Computed values

formula  symmetry  functional  elastic Debye temperature [K]  expt.
BaSb2B2O7  R32  r2SCAN  367.5  -
Zn3HgW2O8  P1  MACE-MPA-0+D3(BJ) (machine-learned potential)  287.0  -
ScTi5W2Zn4  I4/mmm  PET-OMat-S (machine-learned potential)  325.3  -
BeGePAs  I2_12_12_1  PET-MAD-S 1.6 (machine-learned potential)  456.4  -
MgZn3S2Te2  R3m  LDA  210.2  -
In2AlGaN2Sb2  Pm  PBEsol  187.0  -
MgCdZnO3  Cm  PBEsol  352.1  -
Mo2InC  R3m  PBEsol  449.8  -
Ca2CoO3  Immm  HSE06  620.9  -
AgBTe2  I-42d  PBEsol  227.2  -
Ba2SnF8  C2/m  PBEsol  220.3  -
Ag2ZnZrTe4  I-4  PBEsol  129.3  -
WPt  Pmma  r2SCAN  371.6  -
LuInB2O6  R-3  PBEsol  500.6  -
BaTiWO6  P312  PBEsol  339.6  -
NbPtCu2  P4/mmm  PBEsol  197.0  -
copper indium telluride (CuInTe2)  Pmn2_1  PET-MAD-S 1.6 (machine-learned potential)  181.0  CuInTe2 (I-42d): Debye temperature = 191 K (calorimetric, low-temperature heat capacity)
SrSi2  P63/mmc  PBEsol  328.1  SrSi2 (P4332): Debye temperature = 380 K (polycrystal, from elastic constants, quoted from Hashimoto et al.)
InAsO2  R-3m  PBEsol  384.5  -
In2AlGa3Sb6  P1  PBEsol  233.6  -
TiFeIrZn  F-43m  LDA  388.9  -
ZnAlBS4  I-4  LDA  436.1  -
In2Ga3BP6  Pmm2  GFN1-xTB (tight binding)  351.9  -
ZnAl2HfO6  R3  PBEsol  579.7  -